DFT results

Crystal  Space group  Case  Method  Remark  Result  observed
MoSiC2  P63mc  Ta_Mo center, 12.5% Ta doping  GGA-PBE  doubtful: the average over energy may be far from the value at the Fermi level itself, and can even change the other way  density of states within about 0.4 eV of the Fermi level 0.435 states/eV per atom  -
manganese monophosphide  Pnma  -  r²SCAN  -  density of states within about 0.4 eV of the Fermi level 0.447 states/eV per atom; spin polarisation near the Fermi level -45.67 %; largest spin moment on one atom 1.614 μB  ordered moment 1.3 μB (for Mn)
MoTaO4  P-6m2  Ga_Mo center, 1/4 substitution  GGA-PBEsol  doubtful  density of states within about 0.4 eV of the Fermi level 0.472 states/eV per atom  -
cubic perovskite NbSrO3  -  -  LDA  -  density of states within about 0.4 eV of the Fermi level 0.243 states/eV per atom; shear modulus (Hill average) 96.08 GPa; Young's modulus (Hill average) 250.1 GPa; elastic constant C11 430.1 GPa; elastic constant C12 99.42 GPa; elastic constant C44 65.72 GPa  -
TaTiSr2O6  P4/mmm  -  r²SCAN  -  density of states within about 0.4 eV of the Fermi level 0.211 states/eV per atom  -
ordered BiSb0.25As0.75  R3m  -  GGA-PBEsol  -  density of states within about 0.4 eV of the Fermi level 0.162 states/eV per atom; energy of mixing from BiSb and BiAs in the R3m structure 22.21 meV/atom  -
GaIn2As2Sb  P3m1  neutral V_As center (next to 1 Ga and 3 In), supercell size: 24 atoms  RPBE  -  density of states within about 0.4 eV of the Fermi level 0.191 states/eV per atom  -
MoTiTe4  P-6m2  I_Te center (next to 3 Mo), 1/16 substitution  rev-vdW-DF2  -  density of states within about 0.4 eV of the Fermi level 0.461 states/eV per atom  -
ordered Ta0.5Nb0.5MoCo4  P3m1  Cr_Mo center (next to 12 Co, 3 Mo and 1 Ta), 1/6 substitution  r²SCAN  -  density of states within about 0.4 eV of the Fermi level 1.154 states/eV per atom; spin polarisation near the Fermi level -21.19 %; net spin moment of the cell 38.02 μB; largest spin moment on one atom 2.662 μB  -
tantalum monoarsenide  P-6m2  neutral B_i center, supercell size: 36 atoms  SCAN  -  density of states within about 0.4 eV of the Fermi level 0.231 states/eV per atom  -
ruthenium tribromide  P63/mcm  neutral H_i center, supercell size: 24 atoms  PBE+D3(BJ)  doubtful  density of states within about 0.4 eV of the Fermi level 0.447 states/eV per atom  -
Bi3Al2Ga2As  Fmm2  -  r²SCAN  doubtful  density of states within about 0.4 eV of the Fermi level 0.028 states/eV per atom  -
Ta2NbN3  P-6  W substituting for Ta (3-fold site), 1 in 12  LAK  -  density of states within about 0.4 eV of the Fermi level 0.132 states/eV per atom  -
Al2Cu3Pt5  C2/m  Co_Pt center (next to 6 Cu and 6 Pt), 1/15 substitution  GGA-PBEsol  -  density of states within about 0.4 eV of the Fermi level 0.541 states/eV per atom; spin polarisation near the Fermi level -10.74 %; net spin moment of the cell 1.883 μB; largest spin moment on one atom 1.589 μB  -
NiPd  R-3m  In_Pd center, 25% In doping  TPSS  -  density of states within about 0.4 eV of the Fermi level 1.157 states/eV per atom; spin polarisation near the Fermi level -48.50 %; largest spin moment on one atom 0.573 μB  -
Pd3In  Pm-3m  -  LDA  doubtful  density of states within about 0.4 eV of the Fermi level 0.658 states/eV per atom  -